DFT results

Formula  Space group  Case  Theory  Remark  Result  expt.
geikielite (magnesium metatitanate)  R-3  -1.5% uniaxial strain along [0001]  rigid-ion Morse (force field)  -  strain energy E_s 1.795 meV atom⁻¹; uniaxial stress (+ tensile, − compressive) -3.617 GPa  -
Ge9Sn  I-4  -  GFN1-xTB (tight binding)  without LO-TO splitting  maximum zone-center phonon frequency (no LO-TO splitting) 233 cm^-1  -
CaNiO2  P4/mmm  -  rMS-RPBEl  -  reflectance at 589 nm 14.24 %; index of refraction at 589 nm 1.691; extinction coefficient at 589 nm 0.803; index of refraction at 193 nm 1.516; extinction coefficient at 193 nm 0.486  -
S6TiW2  P-6m2  -  optB88-vdW  doubtful: it includes the strain energy of another functional's geometry  formation energy per atom -1.12 eV atom⁻¹  -
HfN4VZr2  C2  -  GGA-PBEsol  -  cell volume per atom 11.0 Å^3/atom  -
AlPb2TaO6  Fm-3m  -  MACE-MPA-0 (machine-learned potential)  -  wavenumber of the lowest-lying optical phonon at the Brillouin zone centre (negative if imaginary) 20.41 cm^-1  -
AlGeS3  P-31m  -  HSE06+D3(BJ)  -  computed lowest direct band-gap energy E_dir 2.675 eV  -
Hf2Se6Sn  C2/m  on the lattice of Ti2SnSe6  BEEF-vdW  -  computed E_g 0.28 eV  -
cubic perovskite O3SrV  -  +4.5% shear strain between [110] and [001]  PBEsol+DMFT  -  largest lasting magnetic moment of any d shell in the paramagnetic regime 0.411 Bohr magnetons; largest unscreened (instantaneous) d-shell local moment 1.577 Bohr magnetons; mass enhancement m*/m 1.642  -
In3AlP3Sb  Pm  -  PET-OMAD-S (machine-learned potential)  -  wavenumber of the lowest-lying optical phonon at the Brillouin zone centre (negative if imaginary) 34.82 cm^-1  -
C6H16ClIN2Zn  C2/c  at 1 GPa  SevenNet-l3i5+D3(BJ) (machine-learned potential)  -  cell volume per atom 9.4 Å^3/atom  C6H16ClIN2Zn (C2/c) at ambient pressure: volume = 10.90 Å³/atom (100 K, diffraction)
TaZn7  Fm-3m  -  AM05  -  cell volume per atom 14.2 Å^3/atom  -
Co4GePtSi4V2  I4mm  at 5 GPa  r²SCAN  -  density of states N(E) averaged over approximately E_F ± 0.4 eV 0.400 states/eV per atom; near-E_F spin polarization 25.15 %; largest local magnetic moment (spin contribution) 0.727 Bohr magnetons  -
InMn2Pd4Sn  R-3m  spins ferromagnetic  GGA-PBEsol  -  cell volume per atom 15.7 Å^3/atom  -
CuH4Sr  I4/mcm  -  SevenNet-0 (machine-learned potential)  -  formation energy per atom -0.13 eV atom⁻¹  -
AgNaS4SnZn  I-4  +2% biaxial strain in the (100) plane  DD-r2SCANH  -  computed E_g 2.36 eV  -